Simulation summary

When Au2 Se3 Si1 (Cc) is calculated with HSE06, the theoretical energy gap is 1.75 eV.
We ran EAM (force field) on TiCu3 (Pmmn) and found that its volume is 13.3 Å^3/atom.
When β-NiC2O4 is calculated with MS-PBEl (remark: doubtful: it includes the strain energy of another functional's geometry), the enthalpy of formation is -1.04 eV atom⁻¹. Experimentally, it has a formation enthalpy of -855.1 kJ/mol (powder).
We ran GGA-PBEsol on Bi1 Ga1 O6 Se1 (P312) (remark: without LO-TO splitting) and found that its maximum zone-center phonon frequency (no LO-TO splitting) is 669 cm^-1.
We ran HSE06 on ZnPb3O4 (Amm2) (remark: doubtful: two programs disagree under PBEsol) and found that its average nearest-neighbor distance at the 4-coordinate Pb site is 2.409 angstrom.
We ran PET-MAD-S 1.6 (machine-learned potential) on NaBaLaBr6 (P3) (-1% biaxial strain in the (0001) plane) and found that its E_strained − E_unstrained is 0.835 meV atom⁻¹ and its average of the two in-plane principal stresses (tension taken as positive) is -0.437 GPa.
When intermetallic SrFeHgGa2 (P4/mmm) is calculated with SevenNet-0 (machine-learned potential) (remark: not the ground state), the softest optical mode frequency at q = 0 (negative if unstable) is -45.90 cm^-1.
We ran vdW-DF-cx on TaPtSi (Pnma) and found that its enthalpy of formation is -0.72 eV atom⁻¹.
When the calcium zirconium lead oxide CaZrPb2O6 (F-43m) is calculated with r²SCAN, the electron effective mass is 0.35 mₑ.
We ran AM05 on intermetallic Zr2CrAu (P4/mmm) (remark: doubtful: it includes the strain energy of another functional's geometry) and found that its enthalpy of formation is -0.19 eV atom⁻¹.
We ran MACE-MPA-0 (machine-learned potential) on the magnesium iridium oxide MgIr2O6 (P4_2/mnm) and found that its enthalpy of formation is -1.33 eV atom⁻¹.
We ran MACE-MPA-0 (machine-learned potential) on the manganese chromium telluride Mn2CrTe6 (C2/m) (remark: doubtful: it includes the strain energy of another functional's geometry) and found that its enthalpy of formation is -0.25 eV atom⁻¹.